Simulation summary

Calculations on ScBrI$_{2}$ [C2/m, No. 12] (pressurized to 1.5 GPa) with rVV10 yield a minimum optical phonon frequency ω$_{min}$ at the Γ point (imaginary modes negative) of 43.34 cm⁻¹.
Calculations on K$_{2}$Li$_{2}$ZrSe$_{4}$ [C2/m, No. 12] with HSE06 hybrid DFT yield a computed E$_{gap}$ of 1.70 eV.
Calculations on W$_{4}$Nb$_{3}$Mo [Cm, No. 8] with r2SCAN meta-GGA yield an atomic volume of 16.5 Å^3/atom.
Calculations on Mg$_{3}$Pb$_{3}$Se$_{5}$Te [P3m1, No. 156] with DFT (PBEsol) (remark: without LO-TO splitting) yield a maximum zone-center phonon frequency (no LO-TO splitting) of 286 cm⁻¹.
Calculations on RbSrCaO$_{6}$I [R3, No. 146] with r2SCAN meta-GGA yield a static ε$_{r}$ of 8.7.
With r2SCAN meta-GGA, we obtain for CsHO [Cmc2$_{1}$, No. 36] a computed E$_{gap}$ of 4.53 eV.
With HLE17, we obtain for MgAg$_{2}$GeSSe$_{3}$ [Cm, No. 8] (remark: doubtful) a direction-averaged hole mass m$_{h}$ (harmonic mean) of 0.524 m_0.
Calculations on Sc2Cu2GeSn [P3m1] with DFT (PBEsol) (remark: doubtful) yield a Drude plasma energy ħω_p averaged over directions of 2.136 eV, a Drude plasma frequency for light polarized along c of 1.458 eV and a c-axis resistivity–mean free path product of 91.20 10⁻¹⁶ Ω m².
Calculations on VPd2Zn [P4/mmm] with r2SCAN meta-GGA yield an atomic volume of 13.9 Å^3/atom.
Calculations on PdSe$_{2}$ [P2$_{1}$/c, No. 14] (+2% biaxial strain parallel to (001), zero out-of-plane strain) with optB88-vdW yield a computed E$_{gap}$ of 0.00 eV. Experiment gives unstrained PdSe2 (Pbca) a band gap of 0.4 eV (powder, resistivity).
With r2SCAN meta-GGA, we obtain for Sn$_{3}$GeSi$_{2}$ [Imm2, No. 44] a computed E$_{gap}$ of 0.00 eV.
With rev-vdW-DF2, we obtain for PdSnTe$_{4}$ [C2/m, No. 12] a density of states within about 0.2 eV of the Fermi energy of 0.355 states/eV per atom, a modulus of rigidity (Hill average) of 13.94 GPa, a modulus of elasticity (Hill average) of 37.51 GPa and a Poisson's ratio (Hill) of 0.346.
With r2SCAN meta-GGA, we obtain for CuAuCdSnTe$_{4}$ [I$\bar{4}$, No. 82] an atomic volume of 31.7 Å^3/atom.
Calculations on Cs2TaOBr4Cl [I4mm] with DFT-LDA yield an atomic volume of 29.0 Å^3/atom.
Calculations on TaPt$_{2}$S$_{3}$Se$_{3}$ [P3m1, No. 156] with optB86b-vdW yield a density of states within about 0.2 eV of the Fermi energy of 0.257 states/eV per atom.
With r2SCAN meta-GGA, we obtain for YScNb$_{2}$O$_{8}$ [I$\bar{4}$, No. 82] a ΔH$_{f}$ of -3.39 eV/atom.
With DFT (PBEsol), we obtain for TaNb$_{3}$W$_{2}$Mo$_{2}$ [I4mm, No. 107] a ΔH$_{f}$ of -0.10 eV/atom.
With PET-MAD-S 1.6 (machine-learned potential), we obtain for SrAgSi$_{3}$ [I4mm, No. 107] ((110) biaxial strain, ε = +2.4%) a ΔE vs. the undeformed cell of 7.085 meV/atom and an avg. in-plane stress (+ = tension) of 2.373 GPa.
Calculations on ScZr2N3 [P-3m1] (on the lattice of YZr2N3) with r2SCAN meta-GGA (remark: without LO-TO splitting) yield a maximum zone-center phonon frequency (no LO-TO splitting) of 472 cm⁻¹.
Calculations on InAl4P5 [I-4m2] with r²SCAN+D3(BJ) yield a ΔH$_{f}$ of -0.64 eV/atom.
Calculations on CsCoSe$_{2}$ [C2/m, No. 12] with DFT (PBEsol) yield a maximum zone-centre vibrational frequency of the computational cell of 261.3 cm⁻¹.
With MACE-MPA-0 (machine-learned potential), we obtain for MnFe2Zn4 [R-3m] a ΔH$_{f}$ of 0.08 eV/atom.
With DFT (PBEsol), we obtain for cubic perovskite CsCaBr$_{3}$ [Pm$\bar{3}$m, No. 221] (under uniaxial strain of -0.5% in the [001] direction) (remark: without LO-TO splitting) a maximum zone-center phonon frequency (no LO-TO splitting) of 215 cm⁻¹.
Calculations on Mg$_{4}$Zn$_{3}$In [P4/mmm, No. 123] with DFT (PBEsol) (remark: without LO-TO splitting) yield a maximum zone-center phonon frequency (no LO-TO splitting) of 270 cm⁻¹.